Y3MgN in R-3c, #167, (10-10) surface plane, 5.9 Å thick film by HSE06 => theoretical band gap 0.00 eV
Hg5S2Se2Te in I-4m2, #119, (100) surface plane, 6.5 Å thick film by HSE06 => theoretical band gap 1.25 eV
CrWTa4 in P4/mmm, #123, (110) surface plane, 6.7 Å thick film by r2SCAN => theoretical band gap 0.00 eV
CuNiLa2Ge2 in P-6m2, #187 by MS1 => theoretical band gap 0.00 eV
NaInSi2O6 in C2/c, (001) surface, 10.3 Å film by HSE06 => theoretical band gap 2.92 eV
Y4SeS2 in R-3m, #166, (10-11) surface plane, 6.6 Å thick film by HSE06 => theoretical band gap 0.00 eV
Ga2SeS in R3m, #160, two-dimensional crystal, N = 2 layers by PBE0@PBE => theoretical band gap 3.25 eV
La2Pd6Sn in P-3m1, (10-11) surface, 3.9 Å film by mBEEF => theoretical band gap 0.00 eV
CsAgSe4 in P212121 by HSE06 => theoretical band gap 2.01 eV [experiment: band gap = 1.63 eV (optical diffuse reflectance)]
GaTe in R-3m, sheet, 3 layers by HISS => theoretical band gap 1.52 eV [experiment: GaTe (C2/m): band gap = 1.67 eV (nanostructure, 4 layers, room-temperature photoluminescence peak)]
ZnHgCdTe3 in P3m1, #156, (11-20) surface plane, 6.7 Å thick film by HSE06@PBE => theoretical band gap 1.94 eV
Cu6PdPt5 in P2/m, #10, (001) surface plane, 6.5 Å thick film by HSE12s => theoretical band gap 0.00 eV